Computed values

Calculations on strontium bismuth antimonide (SrBiSb) (P2₁/m, #11) with r2SCAN+rVV10 yield an energy of formation of -0.78 eV per atom.

With r2SCAN+D4, we obtain for AlBS₃ (P-31m, #162) an energy of formation of -0.79 eV per atom.

With r2SCAN+rVV10, we obtain for mercury oxide (Hg₂O) (P-3m1, #164) an energy of formation of -0.22 eV per atom.

With r2SCAN+rVV10, we obtain for BaSeO₃ (Pm-3m, #221) an energy of formation of -1.72 eV per atom. Measurements on BaSeO3 (P21/m) find a formation enthalpy of -1041 kJ/mol.

With PBEsol, we obtain for intermetallic Ti₂TaRu₃ (P-3m1, #164) an energy of formation of -0.61 eV per atom.

Calculations on intermetallic SrPd₂Be₂ (I4/mmm, #139) with r2SCAN yield an energy of formation of -0.38 eV per atom.

With r2SCAN, we obtain for Na15Pb4 (I-43d) an energy of formation of -0.21 eV per atom.

Calculations on calcium hafnium titanium oxide (Ca₂HfTiO₆) (R3, #146) with r2SCAN yield an energy of formation of -3.52 eV per atom.

With HSE06, we obtain for K₂NbSbO₆ (I4/mmm, #139) an energy of formation of -2.07 eV per atom.

With PBEsol, we obtain for thorium beryllium silicide (ThBeSi) (I4₁md, #109) an energy of formation of -0.64 eV per atom.

Calculations on sodium platinum carbide (Na₂PtC₂) (P-3m1, #164) with r2SCAN+rVV10 yield an energy of formation of -0.09 eV per atom.

Calculations on thorium arsenide (ThAs) (P6₃/mmc, #194) with r2SCAN yield an energy of formation of -1.39 eV per atom.

With r2SCAN, we obtain for TlBi₃O₄I₂ (Amm2, #38) an energy of formation of -1.11 eV per atom.

Calculations on SrTeO₃ (Cc, #9) (spin-paired calculation) with r2SCAN yield an energy of formation of -2.06 eV per atom.

With r2SCAN+U, we obtain for CoO₂H (R-3m, #166) an energy of formation of -1.19 eV per atom.

Calculations on cesium selenide (Cs₂Se) (Fdd2, #43) with r2SCAN+rVV10 yield an energy of formation of -1.24 eV per atom.

With r2SCAN, we obtain for strontium zinc zirconium nitride (SrZn₃ZrN₄) (P4₂/m, #84) an energy of formation of -0.73 eV per atom.

Calculations on K2PtP2 (Cmcm) with r2SCAN+rVV10 yield an energy of formation of -0.39 eV per atom.

Calculations on Tl₃WO₃F₃ (R3, #146) with r2SCAN yield an energy of formation of -2.08 eV per atom.

With r2SCAN+rVV10, we obtain for Pd₂SbI₂ (R3m, #160) an energy of formation of -0.38 eV per atom.

Calculations on β-MoB₂ (R-3m, #166) with PBEsol yield an energy of formation of -0.49 eV per atom. In experiments on MoB2 (phase not stated), the formation enthalpy is -23 kcal/mol (298 K).

Calculations on YPd₂B₂C (I4/mmm, #139) with PBE yield an energy of formation of -0.50 eV per atom.

Calculations on calcium copper phosphide (CaCuP) (P6₃/mmc, #194) with HSE06 yield an energy of formation of -0.96 eV per atom.

Calculations on Ga₃(NH₃)₂Cl₇ (P1, #1) with r2SCAN+D4 yield an energy of formation of -0.95 eV per atom.

Calculations on ZnSiO3 (R-3) with r2SCAN+rVV10 yield an energy of formation of -2.45 eV per atom. As measured, ZnSiO3 (orthorhombic, Pbca) has a formation enthalpy of -1232 kJ/mol, or -2.554 eV/atom.

With r2SCAN, we obtain for Pb₃HfSiSe₇ (P6₃, #173) an energy of formation of -0.84 eV per atom.

Calculations on LiRuCuSi (F-43m) with PBEsol yield an energy of formation of -0.33 eV per atom.

With r2SCAN+rVV10, we obtain for Föppl-structure Li₂O₂ an energy of formation of -1.57 eV per atom. As measured, it has a formation enthalpy of -634.3 kJ/mol (298.15 K).

With PBE, we obtain for lanthanum tin antimonide (La₆SnSb) (Fm-3m, #225) an energy of formation of -0.56 eV per atom.

With r2SCAN+rVV10, we obtain for TlSbTe2 (R-3m) an energy of formation of -0.24 eV per atom.

Calculations on K2PdBr2F2 (Cmmm) with r2SCAN yield an energy of formation of -1.84 eV per atom.

With r2SCAN+rVV10, we obtain for sodium zirconium sulfide (NaZrS₂) (R-3m, #166) an energy of formation of -1.76 eV per atom.